Q: What does GGA-PBEsol give for Cu4SnSb (space group R-3m) (remark: doubtful: the cells may differ in a second way, such as a distortion that only some of them made, so their differences needn't come from the stated change)?
A: The density of states within about 0.2 eV of the Fermi level is 0.354 states/eV per atom, the Drude plasma energy (mean over directions) is 6.765 eV and the resistivity times mean free path, ρλ (mean over directions) is 10.06 10⁻¹⁶ Ω m².

Experiment gives V3Pd (Pm-3n) a volume of 13.96 Å³/atom (diffraction).
Q: What does optPBE-vdW give for A15 V3Pd?
A: The volume is 14 Å³ per atom.

Task: estimate the HSE result for K2GeAs2 (space group Ibam).
Answer: highest zone-centre vibration of the computed cell 278.0 cm⁻¹

Task: estimate the r2SCAN+D4 result for Cs2Rb3AgO2Te (space group Pmm2).
Answer: volume 36 Å³ per atom

Q: What does r²SCAN give for Hg2Zn5S4Se3 (space group R3m)?
A: The lattice constant a is 3.973 Å, the lattice constant c is 69.55 Å, the density is 5.728 g/cm³ and the mean distance to the nearest neighbour is 2.416 Å.

Task: estimate the GGA-PBEsol result for Ga3PAsSb (space group C2221).
Answer: hole mass (harmonic mean over directions) 0.098 m_e, shear modulus (Hill average) 41.30 GPa, Young's modulus (Hill average) 102.7 GPa, Poisson's ratio (Hill average) 0.243 and Vickers hardness (empirical estimate) 6.237 GPa

Q: What does r²SCAN give for Sr2ZrTiO6 (space group Pm)?
A: The lowest optical phonon at the zone centre (negative if imaginary) is 53.20 cm⁻¹.

Task: estimate the AM05 result for Nb4VMo (space group P-3m1).
Answer: density of states within about 0.2 eV of the Fermi level 1.335 states/eV per atom

Q: What does BEEF-vdW give for Mg2La2Pd (space group I4/mmm) (+3% biaxial strain parallel to (001)) (remark: without LO-TO splitting)?
A: The top optical phonon is 209 cm⁻¹.

Q: What does r2SCAN+rVV10 give for PbSi7C8 (space group P-4m2)?
A: The volume is 11 Å³ per atom.

Task: estimate the DSH result for LiAg2In3O6 (space group C2/m).
Answer: computed smallest direct gap 2.925 eV

Task: estimate the r2SCAN+D3(BJ) result for InGaTe2S (space group Cm).
Answer: density 5.428 g/cm³, mean distance to the nearest neighbour 2.538 Å, lattice constant a 21.03 Å, lattice constant b 4.079 Å, lattice constant c 6.768 Å and β of the conventional cell 96.11 °

Task: estimate the PET-OMAD-S (machine-learned potential) result for TaV2Mo5 (space group I4/mmm) (on the lattice of TaNb2Mo5).
Answer: lowest optical phonon at the zone centre (negative if imaginary) 124.4 cm⁻¹

Q: What does RS-DDH give for Mg6Se5O (space group P31m)?
A: The computed band gap is 3.4 eV.

Q: What does r2SCAN+rVV10 give for Ge4SSe7 (space group P3m1)?
A: The density of states within about 0.4 eV of the Fermi level is 0.208 states/eV per atom.

Q: What does HSE give for Y3Co2Ga (space group P4/mmm)?
A: The volume is 22 Å³ per atom.

Task: estimate the DFT-LDA result for AlLaAgIn (space group F-43m).
Answer: shear modulus (Hill average) 2.76 GPa, Young's modulus (Hill average) 8.18 GPa, elastic constant C11 89.61 GPa, elastic constant C12 67.36 GPa, elastic constant C44 0.48 GPa and Poisson's ratio (Hill average) 0.482

Task: estimate the HSE result for Ta2NbSiC4 (space group P3m1) (remark: without LO-TO splitting).
Answer: top optical phonon 732 cm⁻¹

Q: What does r²SCAN give for MgZnS2 (space group Pmc2_1)?
A: The density is 3.031 g/cm³, the mean distance to the nearest neighbour is 2.363 Å, the lattice constant a is 3.902 Å, the lattice constant b is 6.790 Å, the lattice constant c is 6.361 Å and the shortest distance from Zn to another atom is 2.334 Å.

Task: estimate the r²SCAN result for Y2ZnAl (space group P4/mmm).
Answer: resistivity at 300 K 34 μΩ cm

Task: estimate the HSE result for K2NiF4-type Rb2ZnF4 (space group I4/mmm).
Answer: computed smallest direct gap 7.799 eV

Q: What does SevenNet-0 (machine-learned potential) give for LiRuF6 (space group P312)?
A: The volume is 13 Å³ per atom.

Q: What does HSE give for Ti2Cu3Ga (space group R-3m) (on the lattice of Sc2Cu3Ga)?
A: The net moment is 0.6 μB per atom.

Task: estimate the HSEsol+SOC result for purple plague (AuAl2) (space group Fm-3m).
Answer: lowest optical phonon at the zone centre (negative if imaginary) 237.5 cm⁻¹